* orthorhombic sodium lithium fluoride Na2LiF3 (space group Immm): r2SCAN shifted to the HSE06 gap refractive index extrapolated to infinite wavelength 1.34, electronic contribution to the dielectric constant 1.80, refractive index at 589 nm 1.35, long-wavelength birefringence 0.002, birefringence at 589 nm 0.002, Abbe number (νd) 110
* orthorhombic calcium silver oxide Ca3AgO4 (space group Cmmm): r2SCAN shifted to the HSE06 gap refractive index extrapolated to infinite wavelength 2.42, electronic contribution to the dielectric constant 5.87, refractive index at 589 nm 1.57, long-wavelength birefringence 0.245, birefringence at 589 nm 0.145, direct optical absorption onset E_onset at 1 μm⁻¹ 1.47 eV
* orthorhombic Rb2CdBr3Cl (space group Immm): r2SCAN+rVV10 shifted to the HSE06 gap refractive index extrapolated to infinite wavelength 1.74, electronic contribution to the dielectric constant 3.03, refractive index at 589 nm 1.78, long-wavelength birefringence 0.031, birefringence at 589 nm 0.037, Abbe number (νd) 28
* C7H8N6O2S (space group P-1): r2SCAN+rVV10 shifted to the HSE06 gap refractive index extrapolated to infinite wavelength 1.83, electronic contribution to the dielectric constant 3.34, refractive index at 589 nm 1.89, long-wavelength birefringence 0.294, birefringence at 589 nm 0.336, Abbe number (νd) 16
* K2OsO4 (space group C2/m): r2SCAN shifted to the HSE06 gap refractive index extrapolated to infinite wavelength 1.82, electronic contribution to the dielectric constant 3.31, refractive index at 589 nm 1.90, long-wavelength birefringence 0.046, birefringence at 589 nm 0.080, direct optical absorption onset E_onset at 1 μm⁻¹ 2.52 eV
* K2CaThF8 (space group I-4m2): r2SCAN shifted to the HSE06 gap refractive index extrapolated to infinite wavelength 1.47, electronic contribution to the dielectric constant 2.16, refractive index at 589 nm 1.48, long-wavelength birefringence 0.000, birefringence at 589 nm 0.000, Abbe number (νd) 96
* monoclinic potassium strontium calcium fluoride K2SrCaF6 (space group P21/c): r2SCAN shifted to the HSE06 gap refractive index extrapolated to infinite wavelength 1.41, electronic contribution to the dielectric constant 1.98, refractive index at 589 nm 1.41, long-wavelength birefringence 0.003, birefringence at 589 nm 0.003, Abbe number (νd) 100
* tetragonal lithium cadmium tungsten fluoride LiCdWF8 (space group I-4): r2SCAN+U shifted to the HSE06 gap refractive index extrapolated to infinite wavelength 1.63, electronic contribution to the dielectric constant 2.64, refractive index at 589 nm 1.64, long-wavelength birefringence 0.057, birefringence at 589 nm 0.061, Abbe number (νd) 50
* C36H42Cr (space group C2): r2SCAN+rVV10 shifted to the HSE06 gap refractive index extrapolated to infinite wavelength 1.82, electronic contribution to the dielectric constant 3.30, refractive index at 589 nm 1.89, long-wavelength birefringence 0.166, birefringence at 589 nm 0.226, Abbe number (νd) 12
* monoclinic barium rhodium niobium oxide BaRhNbO6 (space group C2): r2SCAN shifted to the HSE06 gap refractive index extrapolated to infinite wavelength 2.32, electronic contribution to the dielectric constant 5.40, refractive index at 589 nm 2.39, long-wavelength birefringence 0.323, birefringence at 589 nm 0.723, direct optical absorption onset E_onset at 1 μm⁻¹ 1.92 eV
* monoclinic TeO2 (space group C2): r2SCAN shifted to the HSE06 gap refractive index extrapolated to infinite wavelength 2.10, electronic contribution to the dielectric constant 4.40, refractive index at 589 nm 2.16, long-wavelength birefringence 0.239, birefringence at 589 nm 0.270, Abbe number (νd) 24 [measured: TeO2 (alpha, tetragonal paratellurite, P41212): electronic permittivity = 5.38 (single crystal, along c, 300 K, FT-IR reflectance); TeO2 (phase not stated): refractive index = 2.26 (at 633 nm, circularly polarised light); TeO2 (tellurite, Pbca): size of the birefringence = 0.35 (single crystal, at 671 nm)]
* monoclinic K2TeI6 (space group P21/c): r2SCAN+rVV10 shifted to the HSE06 gap refractive index extrapolated to infinite wavelength 2.52, electronic contribution to the dielectric constant 6.37, refractive index at 589 nm 3.07, long-wavelength birefringence 0.024, birefringence at 589 nm 0.058, direct optical absorption onset E_onset at 1 μm⁻¹ 2.44 eV
* trigonal cesium nickel gallium fluoride CsNiGaF6 (space group P312): r2SCAN+U shifted to the HSE06 gap refractive index extrapolated to infinite wavelength 1.44, electronic contribution to the dielectric constant 2.06, refractive index at 589 nm 1.44, long-wavelength birefringence 0.008, birefringence at 589 nm 0.008, Abbe number (νd) 83
* Ag2ZnSnS4 (space group I-42m): r2SCAN shifted to the HSE06 gap refractive index extrapolated to infinite wavelength 2.52, electronic contribution to the dielectric constant 6.35, refractive index at 589 nm 2.70, long-wavelength birefringence 0.082, birefringence at 589 nm 0.371, direct optical absorption onset E_onset at 1 μm⁻¹ 1.37 eV
* tetragonal lead cadmium indium chloride PbCdIn2Cl6 (space group P4mm): r2SCAN shifted to the HSE06 gap+SOC refractive index extrapolated to infinite wavelength 2.01, electronic contribution to the dielectric constant 4.03, refractive index at 589 nm 2.10, long-wavelength birefringence 0.026, birefringence at 589 nm 0.052, Abbe number (νd) 14
* ScSbO4 (space group C2/c): r2SCAN shifted to the HSE06 gap refractive index extrapolated to infinite wavelength 2.03, electronic contribution to the dielectric constant 4.11, refractive index at 589 nm 2.07, long-wavelength birefringence 0.073, birefringence at 589 nm 0.076, Abbe number (νd) 35
* spinel Co2GeO4: r2SCAN+U shifted to the HSE06 gap refractive index extrapolated to infinite wavelength 1.99, electronic contribution to the dielectric constant 3.96, refractive index at 589 nm 2.03, Abbe number (νd) 30, direct optical absorption onset E_onset at 1 μm⁻¹ 4.09 eV, calculated energy difference ΔE (absorption onset minus band gap) 0.79 eV
* monoclinic ZnSbBO5 (space group C2/c): r2SCAN shifted to the HSE06 gap refractive index extrapolated to infinite wavelength 1.85, electronic contribution to the dielectric constant 3.42, refractive index at 589 nm 1.88, long-wavelength birefringence 0.061, birefringence at 589 nm 0.063, Abbe number (νd) 50
* triclinic gadolinium hafnium oxide Gd4Hf3O12 (space group P-1): r2SCAN shifted to the HSE06 gap refractive index extrapolated to infinite wavelength 2.00, electronic contribution to the dielectric constant 3.99, refractive index at 589 nm 2.03, long-wavelength birefringence 0.034, birefringence at 589 nm 0.037, Abbe number (νd) 47
* TlInF4 (space group C2/c): r2SCAN shifted to the HSE06 gap refractive index extrapolated to infinite wavelength 1.69, electronic contribution to the dielectric constant 2.87, refractive index at 589 nm 1.72, long-wavelength birefringence 0.020, birefringence at 589 nm 0.023, Abbe number (νd) 32
* triclinic C30H28F4N12O6 (space group P-1): r2SCAN+rVV10 shifted to the HSE06 gap refractive index extrapolated to infinite wavelength 1.66, electronic contribution to the dielectric constant 2.77, refractive index at 589 nm 1.69, long-wavelength birefringence 0.178, birefringence at 589 nm 0.193, Abbe number (νd) 32
* triclinic thallium manganese iron chloride TlMnFeCl5 (space group P-1): r2SCAN+U+rVV10 shifted to the HSE06 gap refractive index extrapolated to infinite wavelength 1.90, electronic contribution to the dielectric constant 3.60, refractive index at 589 nm 1.94, long-wavelength birefringence 0.013, birefringence at 589 nm 0.015, Abbe number (νd) 28
* tetragonal barium magnesium oxide BaMgO2 (space group P4/nmm): r2SCAN shifted to the HSE06 gap refractive index extrapolated to infinite wavelength 1.87, electronic contribution to the dielectric constant 3.48, refractive index at 589 nm 1.90, long-wavelength birefringence 0.047, birefringence at 589 nm 0.051, Abbe number (νd) 39
* trigonal Ca6N3I2Cl (space group P-3m1): r2SCAN shifted to the HSE06 gap refractive index extrapolated to infinite wavelength 2.17, electronic contribution to the dielectric constant 4.70, refractive index at 589 nm 2.27, long-wavelength birefringence 0.040, birefringence at 589 nm 0.045, Abbe number (νd) 15